Calculated properties

Sr2CaCu3O6 [C2/m] / DFT-PBEsol / density of states within about 0.4 eV of the Fermi energy 0.202 states/eV per atom / arithmetic mean of the Voigt and Reuss shear moduli 70.92 GPa / aggregate Young's modulus Y (VRH) 179.1 GPa / highest Γ-point phonon frequency of the simulation cell 543.3 cm^-1 / mixing enthalpy with respect to P4/mmm SrCuO2 and P4/mmm CaCuO2 7.913 meV/atom / Poisson's ratio from the Hill-averaged bulk and shear moduli 0.262
LiAlPb2O6 [R3, rhombohedral], cadmium substituting for lithium, 1 out of 4 / DFT-r2SCAN / lattice parameter a 5.360 Å / unit-cell parameter c 14.37 Å / average nearest-neighbor distance at the 3-coordinate dopant site 2.188 Å / change in average atomic volume 4.050 %
ScZr2N3, thin (10-10)-oriented layer, film thickness ~11 Å, {211}-oriented with respect to the parent cubic axes, P in place of the outermost N / DFT (LDA) / density of states within about 0.2 eV of the Fermi energy 0.423 states/eV per atom
ZrMoO4 [I4_1/amd, tetragonal], (110) face, film thickness 7.0 Å / DFT-r2SCAN (remark: doubtful: two programs disagree under PBEsol) / magnetic moment per atom 0.3 μB per atom
ZnMoF6 [R-3, rhombohedral], (11-20) face, film thickness 10.4 Å / DFT-HSE06 / largest single-site spin moment (m_max) 1.265 μB
SrMg2CrN4 [Pmn2_1, orthorhombic], phosphorus substituting for nitrogen (site 1 of 3), 1 out of 16 / DFT-r2SCAN / substitution energy E_sub 1.1 eV
MgCr4S8 [R-3m, rhombohedral], iron substituting for chromium (site 2 of 2), 1 out of 8 / mBEEF (remark: doubtful: it includes the strain energy of another functional's geometry) / substitution energy E_sub 1.1 eV
rock-salt PuSb / LDA (VWN) / density of states within about 0.2 eV of the Fermi energy 4.777 states/eV per atom / ⟨vF⟩ 0.600 10⁵ m/s / spin polarization around the Fermi energy 97.32 % / largest single-site spin moment (m_max) 4.850 μB [measured: ordered moment 0.75 μB (for Pu, at a low temperature, by neutron diffraction, on a single crystal)]
GdNbO4 [C2/c, monoclinic], rhenium substituting for niobium, 12.5% Re doping / DFT-HSE06 / computed energy separation between the highest filled and lowest empty states 2.466 eV / net spin magnetic moment per cell 58 μB / largest single-site spin moment (m_max) 6.946 μB
BiTe2 [C2/m, monoclinic], two-dimensional (2D) nanosheet, 3L / rVV10 / E_vac − E_VBM 4.6 eV
InAl4BAs6 [P3m1, trigonal], tin substituting for arsenic (site 4 of 6), 1 out of 24 / DFT (LDA) (remark: doubtful: it includes the strain energy of another functional's geometry) / substitution energy E_sub 1.9 eV
Ir2Rh, (001) film, about 11 Å thick, with Co for the outermost Rh / HSEsol (remark: doubtful) / work function Φ 5.1 eV
Ag2CrGaO4 [C2/m], neutral Ag vacancy, 32-atom cell, from the pure elements / DFT-HSE06 (remark: doubtful: it includes the strain energy of another functional's geometry) / formation enthalpy 1.7 eV
Pd2Sn4Sb [R-3m], Ag substituting for Pd, 1 in 8 / DFT-r2SCAN / density of states within about 0.4 eV of the Fermi energy 0.434 states/eV per atom
WCo2Ni [P4/mmm], neutral Co vacancy, 32-atom cell / DFT-PBEsol / density of states within about 0.4 eV of the Fermi energy 0.865 states/eV per atom
CaY2Zn2, thin (100)-oriented layer, ≈12-Å-thick layer with the outermost Y substituted by Sc, indices in the ordered crystal's lattice basis / vdW-DF-C09 / work function Φ 2.5 eV
Ga2Al3P5 [R3m, rhombohedral] / DFT-HSE06 / computed bandgap energy 2.2 eV
Ti3Fe2Al [P4/mmm, tetragonal], neutral iron on the titanium site (13-fold site), 24-atom supercell / DFT-r2SCAN / average outward breathing displacement of the defect's nearest neighbours -0.051 Å / maximum host-atom displacement Δr_max 0.115 Å
SrPdAgSi2 [I-4m2], (100) surface, 6.5 Å film / DFT-HSE06 / computed bandgap energy 0.0 eV
EuCu2Al [C2/m, monoclinic] / DFT-PBEsol / bulk modulus 61 GPa
La2IrNi4Sb3 [P-4m2, tetragonal], neutral vacant nickel site (site 1 of 3), 30-atom supercell, elemental reference states / GAM (remark: doubtful: it includes the strain energy of another functional's geometry) / formation enthalpy 0.5 eV
CaRuBi2O8 [P2/m], N substituting for O (site 1 of 3), 1 in 16 / rVV10 / density of states within about 0.4 eV of the Fermi energy 0.465 states/eV per atom
BaCaZnIn [F-43m, cubic], (110) face, film thickness 11.1 Å / DFT-PBEsol / work function Φ 2.8 eV
NaLi2AgI4 [I-42m], (100) surface, 13.2 Å film / DFT-r2SCAN (remark: doubtful: it includes the strain energy of another functional's geometry) / surface energy σ 0.3 J/m²
MoPtNi2 [I4/mmm], (100) surface, 9.3 Å film / mBEEF / density of states within about 0.2 eV of the Fermi energy 0.913 states/eV per atom
W5Ag3 [Immm, orthorhombic], (100) face, film thickness 8.3 Å / PET-OMat-S (machine-learned potential) / surface energy σ 2.4 J/m²
MoPt9In2 [P4/mmm], Cu substituting for Pt (site 3 of 4), 1 in 18 / DFT-r2SCAN / substitution energy E_sub 0.3 eV
W3MoGe2Si6 [Pm] / rev-vdW-DF2 / density of states within about 0.4 eV of the Fermi energy 0.156 states/eV per atom
Y5Pd2Ag [Fmmm, orthorhombic] / DFT-r2SCAN / lattice parameter a 10.99 Å / lattice parameter b 10.99 Å / unit-cell parameter c 13.48 Å
Ti6FeIn2 [P-62m], neutral Ti vacancy (13-fold site), 27-atom cell / DFT-HSE06 / density of states within about 0.4 eV of the Fermi energy 0.651 states/eV per atom
Sr3Mg2Cu2As4 [P-3m1], Ca substituting for Mg, 1 in 8 / PET-OMat-S (machine-learned potential) / substitution energy E_sub -0.1 eV
ZnSnSb2 [I-42d, tetragonal] / DFT-HSE06 / computed largest energy gap near the Fermi level 0.459 eV / computed energy separation between the highest filled and lowest empty states 0.459 eV [measured: band gap 0.4 eV]